Calculated properties

LiBaSrO$_6$At [F-43m] was studied in HSE, where its conduction-band effective mass equals 0.54 m0.
Within AM05, In$_4$P$_2$BiSb [Pmm2] is found to have a calculated electronic band gap of 0.00 eV.
Within rMGGAC, NbSn3S3Se5 [P3m1] (at 1 GPa) is found to have an electronic density of states near the Fermi level (within about 0.4 eV) of 0.297 states/eV per atom.
orthorhombic tridymite (silica) [C222$_1$] (uniaxially strained by +1% along [100]) was studied in PET-OMat-S (machine-learned potential), where its atomic volume equals 15.8 A^3/atom. In experiments on unstrained SiO2 (C2221), the volume is 15.08 Å³/atom (diffraction).